Computed values

Sc₈As₃PS₄ (R3̄m); r2SCAN; interband part of Im ε(ω) at a photon energy of 0.5 eV 4.4; interband part of Im ε(ω) at a photon energy of 0.75 eV 2.4; interband part of Im ε(ω) at a photon energy of 1 eV 1.4; interband part of Im ε(ω) at a photon energy of 1.25 eV 1.1; interband part of Im ε(ω) at a photon energy of 1.5 eV 2.2; interband part of Im ε(ω) at a photon energy of 2 eV 4.9
AuSrAs₂ (Cmcm); r2SCAN; V_zz at the Sr nucleus 2.28 ×10²¹ V/m²; Sr quadrupolar asymmetry parameter η_Q 0.00; Sr quadrupolar coupling constant C_Q (absolute value) 16.8 MHz; highest nuclear quadrupole resonance frequency of strontium 2.81 MHz
Bi₃Pd₂Ca₃ (Cmcm); r2SCAN+rVV10; V_zz at the Pd nucleus 4.84 ×10²¹ V/m²; Pd quadrupolar asymmetry parameter η_Q 0.79; Pd quadrupolar coupling constant C_Q (absolute value) 77.2 MHz; highest nuclear quadrupole resonance frequency of palladium 21.1 MHz
A15 molybdenum; r2SCAN; volume 15.9 Å³ per atom [experimental value: Mo (Im-3m): volume = 15.57 Å³/atom (diffraction)]
PdCaSr (P2₁/c); r2SCAN; colour parameter L* 79; colour parameter a* 1; b* value 18; chroma C* 18
Sc2Mn3Si5 (Ibam); r2SCAN; average Sc Bader charge 1.58 e; average Mn Bader charge -0.20 e; average Si Bader charge -0.51 e
Pd₉Nb₂Te (P4/mmm); r2SCAN; g(E_F) 0.33 per eV per atom
CsRbN₂O₆ (C2/c); r2SCAN + spin-orbit coupling; magnitude of the valence-band spin splitting 0.00 meV; VB spin-splitting coefficient α 0.00 eV Å; energy separation of the spin-split conduction bands 0.00 meV; spin-splitting coefficient α_CB 0.00 eV Å
CeBa₃S₇ (Imm2); r2SCAN+rVV10; energy above hull (E_hull) 6 meV atom⁻¹; crystal binding energy relative to isolated atoms 4.93 eV atom⁻¹; D_calc 4.25 g/cc
SnNiLa (P6̄2m); r2SCAN; computed band gap 0.00 eV [experimental value: SnNiLa (Pnma): band gap = 0 eV (a metal, no gap)]
MnLuRbTe₃ (Cmcm); r2SCAN+rVV10; computed minimum direct band gap 1.78 eV; computed band gap with SOC 1.56 eV
C10H18O4 (P-1); r2SCAN+rVV10; C 2p orbital occupancy per atom 2.8; normalized first moment of the occupied C 2p projected density of states about the VBM -3.85 eV; H 1s orbital occupancy per atom 0.7; normalized first moment of the occupied H 1s projected density of states about the VBM -4.02 eV; O 2p orbital occupancy per atom 4.5; normalized first moment of the occupied O 2p projected density of states about the VBM -3.00 eV
Y₄Se₃S (Pm3̄m); r2SCAN (remark: metallic, and in good metals electrons carry most of the heat); bulk/shear modulus ratio 2.26; longitudinal sound velocity 5.00 km/s; transverse speed of sound 2.64 km/s; Debye velocity 2.95 km/s; θ_D 308 K; minimum lattice thermal conductivity κ_min 0.70 W/m-K
C₂₁H₁₂ClN₃O (P1̄); HSE06; computed band gap 3.06 eV
InPtPdY (P6̄m2); r2SCAN; volume 20.2 Å³ per atom
Pt₆FeTa₂ (C2/m); r2SCAN; average Ta Bader charge 1.71 e; average Fe Bader charge 0.47 e; average Pt Bader charge -0.65 e